DFT results

Within optB86b-vdW+SOC, ordered W0.5Mo0.5Pt (Cmmm) is found to have a calculated energy gap of 0.0 eV.

Co4 Pt1 Ti1 (F-43m) ((111) biaxial strain, ε = -0.5%) was studied in DFT-LDA, where its calculated energy gap equals 0.0 eV.

Within ωB97X, Bi1 Na1 S1 Te1 (R3m) is found to have a calculated energy gap of 6.3 eV.

Within HSE06 hybrid DFT, Hf1 O8 Si2 Zr1 (Pm) is found to have a calculated energy gap of 6.0 eV.

As1 Au1 K1 Li1 (R3m) (constrained to the KLiTlAs lattice) was studied in SCAN, where its calculated energy gap equals 0.0 eV.

ZnCu2Al2S6 (P1) was studied in DFT-LDA, where its calculated energy gap equals 0.0 eV.

Cu3 Mn1 Zn4 (P4/mmm) ((100) biaxial strain, ε = -1.5%) was studied in PBEsol+DMFT, where its calculated energy gap equals 0.0 eV.

Within ωB97X, BaAg2SnSe3Te (P1) is found to have a calculated energy gap of 5.1 eV.

Mg1 Ni2 Zr1 (P42/mmc) was studied in r2SCAN meta-GGA, where its calculated energy gap equals 0.0 eV.

Within r2SCAN meta-GGA, Bi1 Sb1 Se3 (P-1) is found to have a calculated energy gap of 0.7 eV.

Within HSE12s, C6 Mn2 N6 Ru1 (P-31m) is found to have a calculated energy gap of 4.7 eV.

Within HSE06 hybrid DFT, Bi2 Ca4 O2 Pb1 (Pmm2) is found to have a calculated energy gap of 1.0 eV.

La3AsS3 (P21/m) was studied in HSE06 hybrid DFT, where its calculated energy gap equals 0.8 eV.

C1 Mg1 Sc2 Sn1 (P4/mmm) was studied in HSE12s, where its calculated energy gap equals 0.0 eV.

Within MS-B86bl, AgNi2AsO6 (R3) (no spin) is found to have a calculated energy gap of 0.0 eV.

Within GW (G₀W₀@r²SCAN), SnTeS4 (P1) is found to have a calculated energy gap of 1.9 eV.

Within SCAN, NaZr2Cl6 (P-31m) (on the lattice of NaTi2Cl6) is found to have a calculated energy gap of 0.0 eV.

As2 B5 N3 (Cm) was studied in v2-sregTM (remark: doubtful: the gap is so narrow that the bands may be crossed or inverted), where its calculated energy gap equals 0.1 eV.

Mg6Si2NF (Fm-3m) (-1.6% biaxial strain in the (111) plane) was studied in r2SCAN meta-GGA, where its calculated energy gap equals 0.0 eV.

Within rev-vdW-DF2, Sb3Ga3N5As (P3m1) (-0.5% biaxial strain in the (0001) plane) is found to have a calculated energy gap of 0.0 eV.

Bi2Ga2Te3S3 (Pm) was studied in vdW-DF3-opt1 (remark: doubtful: the gap is so narrow that the bands may be crossed or inverted), where its calculated energy gap equals 0.0 eV.

Within WC, Al1 Co2 Rh2 Ti2 Zn1 (Imma) is found to have a calculated energy gap of 0.0 eV.

BaSr3O3 (Imm2) (+1% biaxial strain in the (001) plane) was studied in r2SCAN meta-GGA, where its calculated energy gap equals 0.4 eV.

Within HSE06 hybrid DFT, Pb1 S3 Sn1 Zn1 (P3m1) (constrained to the PbCdSnS3 lattice) is found to have a calculated energy gap of 0.7 eV.

Within HSE06 hybrid DFT, Cr1 O4 Sb1 (Cmmm) is found to have a calculated energy gap of 2.5 eV.

Experiment gives Cu3AsS4 (I-42m) at ambient pressure a band gap of 1.2 eV. Within GGA-PBEsol, Cu3AsS4 (I-42m) (at 1.5 GPa) is found to have a calculated energy gap of 0.0 eV.

Within r²SCAN+D3(BJ), Pt1 S1 Se3 Sn1 (P3m1) (shear strain of +2.25% between the [0001] and [11-20] directions) is found to have a calculated energy gap of 0.5 eV.

Within r2SCAN meta-GGA, Tl2NiH4 (I4/mmm) is found to have a calculated energy gap of 0.0 eV.

Within HSEsol, Nb1 Pt1 Ta1 (Fmmm) is found to have a calculated energy gap of 0.0 eV.

C8H10S4 (P21) was studied in PBE0, where its calculated energy gap equals 3.8 eV.

Within HSE06 hybrid DFT, HfOSe (P4/nmm) (-2.25% biaxial strain in the (110) plane) is found to have a calculated energy gap of 1.4 eV.

Experiment gives unstrained TiSe2 (1T, normal state (1x1x1), P-3m1) a band gap of 0.07 eV (300 K, earlier equilibrium experiments). 1T-TiSe2 (P-3m1) (+1.5% axial strain along [11-20] at fixed cross-section) was studied in HSE06+D3(BJ), where its calculated energy gap equals 0.0 eV.